We ran PBEsol+D3(BJ) on In3GaAl2P6 (space group P3m1) (remark: doubtful: it includes the strain energy of another functional's geometry) and found that its ΔH<sub>f</sub> is -0.27 eV atom⁻¹. When tetragonal AgPt<sub>2</sub>Zn (space group P4/mmm) is calculated with DFT-PBE, the ΔH<sub>f</sub> is -0.28 eV atom⁻¹. We ran PET-OMat-S (machine-learned potential) on In3AlAs4 (space group Cm) (Cm order with 46% unlike pairs) and found that its ΔH<sub>f</sub> is -0.29 eV atom⁻¹. When AlBNSb (space group P3m1) is calculated with DFT (LDA), the ΔH<sub>f</sub> is -0.13 eV atom⁻¹. When hexagonal Se<sub>3</sub>W (space group P6/mmm) is calculated with DFT-PBE, the ΔH<sub>f</sub> is 0.21 eV atom⁻¹. We ran DFT-PBEsol on RuO2 (space group Fm-3m) and found that its ΔH<sub>f</sub> is -0.99 eV atom⁻¹. Measurements on RuO2 (P42/mnm) find a formation enthalpy of -313.5 kJ/mol (298.15 K, solid-electrolyte emf with measured heat capacities). We ran DFT-PBEsol on Ge2As2Te5 (space group P-3m1) (P-3m1 order with 43% unlike pairs) (remark: doubtful: it includes the strain energy of another functional's geometry) and found that its ΔH<sub>f</sub> is -0.01 eV atom⁻¹. We ran MS2 on monoclinic GeO<sub>6</sub>Si<sub>2</sub> (space group C2) and found that its ΔH<sub>f</sub> is -2.48 eV atom⁻¹. We ran DFT-PBE on orthorhombic Al<sub>2</sub>AsP (space group Ima2) (remark: doubtful: it includes the strain energy of another functional's geometry) and found that its ΔH<sub>f</sub> is -0.56 eV atom⁻¹. We ran DFT-PBE on orthorhombic Al<sub>4</sub>As<sub>3</sub>Sb (space group Pmm2) and found that its ΔH<sub>f</sub> is -0.39 eV atom⁻¹. We ran MACE-MPA-0 (machine-learned potential) on orthorhombic B<sub>7</sub>InN<sub>8</sub> (space group Imm2) (remark: doubtful: it includes the strain energy of another functional's geometry) and found that its ΔH<sub>f</sub> is -0.53 eV atom⁻¹. When trigonal SSeSn (space group P3m1) is calculated with optB86b-vdW, the ΔH<sub>f</sub> is -0.46 eV atom⁻¹. When α-CsPbI3 (space group Pm-3m) is calculated with MACE-MPA-0+D3(BJ) (machine-learned potential), the ΔH<sub>f</sub> is -1.29 eV atom⁻¹. When CsPbI3 (Pnma) is measured, the formation enthalpy is -538.9 kJ/mol (solution calorimetry in DMSO). When HfWN2 (space group P-3m1) is calculated with DFT-PBEsol, the ΔH<sub>f</sub> is -0.94 eV atom⁻¹. We ran DFT-PBEsol on Na2FeO3 (space group Cmc21) and found that its ΔH<sub>f</sub> is -1.46 eV atom⁻¹. When monoclinic Ag<sub>3</sub>P<sub>7</sub>Pb (space group P2<sub>1</sub>/m) is calculated with SCAN (remark: doubtful: it includes the strain energy of another functional's geometry), the ΔH<sub>f</sub> is -0.04 eV atom⁻¹.